[HSE06@PBE] BiSbTe₃, freestanding sheet, under an in-plane biaxial strain of +3% (remark: doubtful): electron affinity = 4.53 eV
[DFT-LDA] Zr₂V₃C₂N₃ (I4mm) (remark: doubtful: it includes the strain energy of another functional's geometry): formation energy = -1.11 eV per atom
[DFT-LDA] VAsO₅ (P-1), ε_biax = +1% in the (001) plane (remark: doubtful): mean electron effective mass = 5.23 electron masses
[DFT (PBEsol)] Lu₂Si₂O₇ (C2/m): lattice constant a = 6.736 Å, lattice constant b = 8.820 Å, lattice constant c = 4.734 Å, density = 6.256 g/cm³, mean distance to the nearest neighbour = 1.736 Å, β of the conventional cell = 102.1 ° [experimental value: a = 6.762, b = 8.835, c = 4.711 Å (293 K, X-ray diffraction, on the paper's own axes), density = 6.23 g/cm³ (thortveitite type, monoclinic)]
[PBE+D3(BJ)] Zr₂S₃Se (P-3m1): calculated band gap = 0.38 eV
[HSE06@PBE] Bi₂Te₂Se, freestanding sheet (remark: doubtful): electron affinity = 4.71 eV
[rev-vdW-DF2] GeSnSeTe (P-6m2) (remark: doubtful: the gap is so narrow that the bands may be crossed or inverted): calculated smallest direct gap = 0.381 eV
[DFT-LDA] MnPtGe (P63/mmc), no spin (remark: doubtful): density of states within about 0.4 eV of the Fermi level = 1.618 states/eV per atom